DFT results

O₆Pb₂SnTi in I4mm, tetragonal, +1% equibiaxial strain in (001) | PBE | lattice constant a: 5.541 Å | c lattice constant: 9.704 Å | D_calc: 7.547 g/cm3 | mean distance to the closest neighbouring atom: 2.044 Å | minimum first-shell coordination distance d_min of O: 1.733 Å | d_max from O to its first coordination shell: 2.081 Å
HfLaNO₂ in Pmma, orthorhombic, external pressure of 6 GPa | r2SCAN | lattice constant a: 5.863 Å | lattice parameter b: 3.934 Å | c lattice constant: 5.888 Å | D_calc: 8.885 g/cm3 | mean distance to the closest neighbouring atom: 2.131 Å | minimum first-shell coordination distance d_min of O: 2.014 Å
FePt2Ni in P4/mmm, +1.2% uniaxial strain along [001] | PBE | lattice constant a: 2.710 Å | c lattice constant: 7.492 Å | D_calc: 15.23 g/cm3 | mean distance to the closest neighbouring atom: 2.679 Å | minimum first-shell coordination distance d_min of Ni: 2.678 Å | d_max from Ni to its first coordination shell: 2.710 Å; vs experiment: unstrained FePt2Ni (ferronickelplatinum, P4/mmm): a = 3.871, c = 3.635 Å, density 15.39 g/cm³ (calculated from X-ray cell)
ordered W₀.₂₅Mo₀.₇₅ in R3̄m, rhombohedral | PBEsol | lattice constant a: 8.871 Å | c lattice constant: 2.720 Å | D_calc: 12.68 g/cm3 | mean distance to the closest neighbouring atom: 2.717 Å
O₉Pb₃TiZr₂ in Pm, monoclinic, +0.8% equibiaxial strain in (010) | r2SCAN | lattice constant a: 4.277 Å | lattice parameter b: 4.050 Å | c lattice constant: 12.32 Å | D_calc: 7.751 g/cm3 | mean distance to the closest neighbouring atom: 2.053 Å | minimum first-shell coordination distance d_min of Zr: 1.994 Å
BiSbTe3 in C2/m | PBE+D3(BJ) | lattice constant a: 20.23 Å | lattice parameter b: 4.328 Å | c lattice constant: 7.510 Å | D_calc: 7.264 g/cm3 | mean distance to the closest neighbouring atom: 3.048 Å | lattice angle β of the conventional cell: 97.01 °
AsO₆PbSb in P312, trigonal | PBE | lattice constant a: 5.186 Å | c lattice constant: 5.505 Å | D_calc: 6.472 g/cm3 | mean distance to the closest neighbouring atom: 1.977 Å
Al₂HfO₆Sr in Imm2, orthorhombic | PBE | lattice constant a: 5.377 Å | lattice parameter b: 7.509 Å | c lattice constant: 5.250 Å | D_calc: 6.519 g/cm3 | mean distance to the closest neighbouring atom: 1.971 Å | minimum first-shell coordination distance d_min of Sr: 2.317 Å
Bi₅SbSe₄Te₅ in Cm, monoclinic | PBE+D3(BJ) | lattice constant a: 22.12 Å | lattice parameter b: 4.260 Å | c lattice constant: 10.98 Å | D_calc: 7.590 g/cm3 | mean distance to the closest neighbouring atom: 2.959 Å | lattice angle β of the conventional cell: 116.3 °
AuCu₃ in R3̄m, rhombohedral | PBEsol | lattice constant a: 2.694 Å | c lattice constant: 24.96 Å | D_calc: 12.31 g/cm3 | mean distance to the closest neighbouring atom: 2.540 Å
BFeN₂ in P6̄m2, hexagonal | rev-vdW-DF2 | lattice constant a: 2.822 Å | D_calc: 3.681 g/cm3 | mean distance to the closest neighbouring atom: 1.630 Å
NiAs-type BaO in P63/mmc, -0.8% uniaxial strain along [1-100] | PBEsol | lattice constant a: 3.728 Å | c lattice constant: 6.543 Å | D_calc: 6.427 g/cm3 | mean distance to the closest neighbouring atom: 2.698 Å | minimum first-shell coordination distance d_min of Ba: 2.698 Å | d_max from Ba to its first coordination shell: 2.714 Å; vs experiment: unstrained BaO (cubic, Fm-3m): density 5.992 g/cm³ (single crystal, 298 K)
As₃H₂NaO₉ in P1̄, triclinic, -0.5% equibiaxial strain in (001) | PBEsol | lattice constant a: 7.211 Å | lattice parameter b: 7.523 Å | c lattice constant: 7.958 Å | D_calc: 3.742 g/cm3 | mean distance to the closest neighbouring atom: 1.560 Å | minimum first-shell coordination distance d_min of O: 1.014 Å; vs experiment: As3H2NaO9 (P-1): a = 7.167, b = 7.575, c = 7.85 Å (diffraction structure determination, on the paper's own axes)
Ni8SiGe3 in P-6m2, at 4 GPa | PBE | lattice constant a: 3.976 Å | c lattice constant: 10.06 Å | D_calc: 8.624 g/cm3 | mean distance to the closest neighbouring atom: 2.361 Å | minimum first-shell coordination distance d_min of Ni: 2.296 Å | d_max from Ni to its first coordination shell: 2.657 Å
Ga4PAs3 in Pm, at 2 GPa | PBEsol | lattice constant a: 6.455 Å | lattice parameter b: 3.916 Å | c lattice constant: 6.778 Å | D_calc: 5.181 g/cm3 | mean distance to the closest neighbouring atom: 2.383 Å | minimum first-shell coordination distance d_min of As: 2.410 Å
CoTiF6 in Fm-3m | r2SCAN (remark: not the ground state) | lattice constant a: 7.732 Å | D_calc: 3.172 g/cm3 | mean distance to the closest neighbouring atom: 1.889 Å | minimum first-shell coordination distance d_min of Ti: 1.874 Å | d_max from Ti to its first coordination shell: 1.874 Å
shandite-type Ni3Sn2S2 in R-3m | PBEsol | lattice constant a: 5.421 Å | c lattice constant: 13.01 Å | D_calc: 7.185 g/cm3 | mean distance to the closest neighbouring atom: 2.316 Å | minimum first-shell coordination distance d_min of S: 2.165 Å | d_max from S to its first coordination shell: 2.165 Å; vs experiment: a = 5.471, c = 13.209 Å (powder neutron diffraction at room temperature), density 6.97 g/cm³ (rhombohedral, calculated from X-ray cell)
B₂MnMoW in Cmmm, orthorhombic | PBEsol | lattice constant a: 8.114 Å | lattice parameter b: 8.129 Å | c lattice constant: 3.147 Å | D_calc: 11.40 g/cm3 | mean distance to the closest neighbouring atom: 2.128 Å | minimum first-shell coordination distance d_min of Mo: 2.307 Å
ordered Ta₀.₅Nb₀.₅C in P6̄m2, hexagonal, pressure: 5 GPa, input structure: P6̄m2 | PBE | lattice constant a: 3.678 Å | c lattice constant: 4.406 Å | D_calc: 9.581 g/cm3 | mean distance to the closest neighbouring atom: 2.124 Å | shortest Nb nearest-neighbor distance: 2.124 Å
MoN₄Nb₂Zr in P3̄m1, trigonal, -2% equibiaxial strain in (112̄0) | PBEsol | lattice constant a: 2.897 Å | c lattice constant: 11.36 Å | D_calc: 8.467 g/cm3 | mean distance to the closest neighbouring atom: 2.180 Å | minimum first-shell coordination distance d_min of Zr: 2.270 Å | d_max from Zr to its first coordination shell: 2.277 Å
In₆Sn in C2/m, monoclinic, +1.5% equibiaxial strain in (001) | PBEsol | lattice constant a: 22.85 Å | lattice parameter b: 5.037 Å | c lattice constant: 3.226 Å | D_calc: 7.356 g/cm3 | mean distance to the closest neighbouring atom: 3.200 Å | minimum first-shell coordination distance d_min of Sn: 3.226 Å
Lu2Dy2Ni2C5 in Pmm2 | PBE | lattice constant a: 3.584 Å | lattice parameter b: 11.50 Å | c lattice constant: 3.669 Å
As₂FePdSe₂ in P2₁, monoclinic, external pressure of 2.5 GPa | PBEsol | lattice constant a: 5.815 Å | lattice parameter b: 5.812 Å | c lattice constant: 5.832 Å | D_calc: 7.920 g/cm3 | mean distance to the closest neighbouring atom: 2.343 Å | minimum first-shell coordination distance d_min of Fe: 2.289 Å
NbMo2ReS8 in P-6m2, -1% biaxial strain in the (0001) plane | PBE+D3(BJ) | lattice constant a: 3.171 Å | c lattice constant: 23.80 Å | D_calc: 5.829 g/cm3 | mean distance to the closest neighbouring atom: 2.408 Å | minimum first-shell coordination distance d_min of Re: 2.387 Å | d_max from Re to its first coordination shell: 2.387 Å
Sr2ZnWO6 in P21/c, -2% biaxial strain in the (001) plane | LDA | lattice constant a: 5.450 Å | lattice parameter b: 5.437 Å | c lattice constant: 9.704 Å | D_calc: 7.268 g/cm3 | mean distance to the closest neighbouring atom: 2.034 Å | minimum first-shell coordination distance d_min of O: 1.905 Å; vs experiment: Sr2ZnWO6 (P21/c): a = 5.632 Å (powder XRD, on the paper's own axes)
C14 Al₂Hf, -1.6% equibiaxial strain in (0001) | PBEsol | lattice constant a: 5.126 Å | c lattice constant: 8.714 Å | D_calc: 7.787 g/cm3 | mean distance to the closest neighbouring atom: 2.701 Å | minimum first-shell coordination distance d_min of Al: 2.510 Å | d_max from Al to its first coordination shell: 2.651 Å; vs experiment: unstrained Al2Hf (MgZn2 type (C14), P63/mmc): a = 5.244 Å; unstrained Al2Hf (P63/mmc): density 7.532 g/cm³ (X-ray)
h-BN in P63/mmc, at 3 GPa | r²SCAN+rVV10 | lattice constant a: 2.495 Å | c lattice constant: 6.189 Å | D_calc: 2.471 g/cm3 | mean distance to the closest neighbouring atom: 1.440 Å; vs experiment: BN (hexagonal (layered), P63/mmc) at ambient pressure: a = 2.504, c = 6.661 Å; BN (hexagonal, P63/mmc) at ambient pressure: density 2.29 g/cm³
chalcopyrite copper indium diselenide, external pressure of 3 GPa | PBEsol | lattice constant a: 5.683 Å | c lattice constant: 11.45 Å | D_calc: 6.040 g/cm3 | mean distance to the closest neighbouring atom: 2.416 Å | minimum first-shell coordination distance d_min of Cu: 2.359 Å | d_max from Cu to its first coordination shell: 2.359 Å; vs experiment: CuInSe2 (chalcopyrite, I-42d) at ambient pressure: a = 5.782 Å, density 5.77 g/cm³
Ba₂O₆SnTi in P4/mmm, tetragonal, -2% equibiaxial strain in (001) | PBE | lattice constant a: 4.037 Å | c lattice constant: 8.316 Å | D_calc: 6.583 g/cm3 | mean distance to the closest neighbouring atom: 2.178 Å | minimum first-shell coordination distance d_min of Ba: 2.851 Å | d_max from Ba to its first coordination shell: 2.945 Å
AsTe₄V in Cmmm, orthorhombic, external pressure of 0.5 GPa | PBE | lattice constant a: 9.183 Å | lattice parameter b: 9.168 Å | c lattice constant: 4.224 Å | D_calc: 5.943 g/cm3 | mean distance to the closest neighbouring atom: 2.706 Å | average distance from the V site to its 6 nearest neighbors: 2.686 Å
CrF₆Nb in I4/mmm, tetragonal, +1.5% equibiaxial strain in (001) | r2SCAN | lattice constant a: 5.738 Å | c lattice constant: 8.497 Å | D_calc: 3.073 g/cm3 | mean distance to the closest neighbouring atom: 1.976 Å | minimum first-shell coordination distance d_min of Nb: 1.912 Å | d_max from Nb to its first coordination shell: 2.042 Å; vs experiment: unstrained CrF6Nb (I4/mmm): a = 5.54, c = 8.453 Å (293 K, diffraction)
Co₂IrRh in Cm, monoclinic, under uniaxial strain of -1% in the [010] direction | PBEsol | lattice constant a: 8.588 Å | lattice parameter b: 2.596 Å | c lattice constant: 4.413 Å | D_calc: 14.18 g/cm3 | mean distance to the closest neighbouring atom: 2.522 Å | minimum first-shell coordination distance d_min of Rh: 2.527 Å